Sn7Ge2Si7 (P3m1, #156) by GFN1-xTB (tight binding) → VRH shear modulus G 17.30 GPa, E_Hill 46.86 GPa, elastic stiffness constant C11 72.37 GPa, elastic stiffness constant C12 31.80 GPa, elastic stiffness constant C13 44.57 GPa, elastic stiffness constant C33 116.9 GPa
ZrHfS3Se (P3m1, #156) by MACE-MPA-0+D3(BJ) (machine-learned potential) → VRH shear modulus G 24.09 GPa, E_Hill 60.30 GPa, elastic stiffness constant C11 140.6 GPa, elastic stiffness constant C12 26.99 GPa, elastic stiffness constant C13 10.41 GPa, elastic stiffness constant C33 45.33 GPa
La2Ru6InSi3 (Pmm2) by MACE-MPA-0 (machine-learned potential) (remark: doubtful: it relaxed to a cell whose proportions differ from the given one's by over 8%) → VRH shear modulus G 34.09 GPa, E_Hill 94.17 GPa
GaYN2 (P3m1, #156) by PET-OMAD-S (machine-learned potential) → VRH shear modulus G 24.70 GPa, E_Hill 69.58 GPa, elastic stiffness constant C11 181.6 GPa, elastic stiffness constant C12 91.02 GPa, elastic stiffness constant C13 100.2 GPa, elastic stiffness constant C33 199.1 GPa
InAl2AsSb2 (Cm), on the lattice of GaAl2AsSb2 by MACE-MPA-0 (machine-learned potential) → VRH shear modulus G 22.57 GPa, E_Hill 61.17 GPa, VRH Poisson's ratio 0.355, vL (polycrystal) 4.524 km/s, polycrystalline transverse sound velocity 2.145 km/s, Debye temperature from elastic constants 238.1 K
VGaO4 (Cmmm, #65) by PET-OMat-S (machine-learned potential) → VRH shear modulus G 100.2 GPa, E_Hill 252.0 GPa
CuSbSe2O8 (Pm, #6) by MACE-MPA-0 (machine-learned potential) → VRH shear modulus G 14.63 GPa, E_Hill 37.47 GPa, VRH Poisson's ratio 0.281, vL (polycrystal) 3.415 km/s, polycrystalline transverse sound velocity 1.886 km/s, Debye temperature from elastic constants 249.1 K
Pd (Fm-3m, #225) by EAM (force field) → VRH shear modulus G 49.39 GPa, E_Hill 136.6 GPa, elastic stiffness constant C11 232.8 GPa, elastic stiffness constant C12 175.7 GPa, elastic stiffness constant C44 71.31 GPa, VRH Poisson's ratio 0.383 [measured: shear modulus 46 GPa, Young's modulus 112 GPa, C11 234.1 GPa, C12 177.1 GPa (single crystal, 293 K, ultrasonic), C44 71.73 GPa (single crystal, 300 K), Poisson's ratio 0.39 (fcc, 298 K, annealed)]
Co4WTi (F-43m, #216) by EAM (force field) → VRH shear modulus G 75.81 GPa, E_Hill 201.2 GPa, elastic stiffness constant C11 273.3 GPa, elastic stiffness constant C12 154.1 GPa, elastic stiffness constant C44 89.05 GPa, VRH Poisson's ratio 0.327
PdNi3 (P-6m2, #187) by MACE-MPA-0 (machine-learned potential) → VRH shear modulus G 76.62 GPa, E_Hill 203.2 GPa, elastic stiffness constant C11 314.5 GPa, elastic stiffness constant C12 163.2 GPa, elastic stiffness constant C13 118.8 GPa, elastic stiffness constant C33 321.4 GPa
AlAsO4 (I-4) by PBE → VRH shear modulus G 18.80 GPa, E_Hill 44.58 GPa, elastic stiffness constant C11 56.87 GPa, elastic stiffness constant C12 -9.63 GPa, elastic stiffness constant C13 18.70 GPa
WGeSi (Fdd2, #43) by MACE-MPA-0 (machine-learned potential) → VRH shear modulus G 123.7 GPa, E_Hill 320.2 GPa, VRH Poisson's ratio 0.294, vL (polycrystal) 6.183 km/s, polycrystalline transverse sound velocity 3.340 km/s, Debye temperature from elastic constants 458.3 K
SbGa3PAs3 (Pm, #6) by GFN1-xTB (tight binding) → VRH shear modulus G 30.44 GPa, E_Hill 79.11 GPa
AgCuAl2 (P3m1) by MACE-MPA-0 (machine-learned potential) → VRH shear modulus G 27.94 GPa, E_Hill 75.99 GPa, elastic stiffness constant C11 123.2 GPa, elastic stiffness constant C12 71.74 GPa, elastic stiffness constant C13 66.93 GPa, elastic stiffness constant C33 160.9 GPa
WZ GaAs by LDA → VRH shear modulus G 45.31 GPa, E_Hill 113.0 GPa, energy relative to zinc blende 10.78 meV/atom, VRH Poisson's ratio 0.247, empirical Vickers hardness estimate 6.842 GPa [measured: GaAs (F-43m): shear modulus 46.6 GPa, Young's modulus 116 GPa, Poisson's ratio 0.24, Knoop hardness 750 kgf/mm² (300 K)]
Al3Te4 (Fd-3m, #227) by PET-MAD-S 1.6 (machine-learned potential) → VRH shear modulus G 23.22 GPa, E_Hill 60.84 GPa, elastic stiffness constant C11 72.40 GPa, elastic stiffness constant C12 43.96 GPa, elastic stiffness constant C44 32.24 GPa, VRH Poisson's ratio 0.310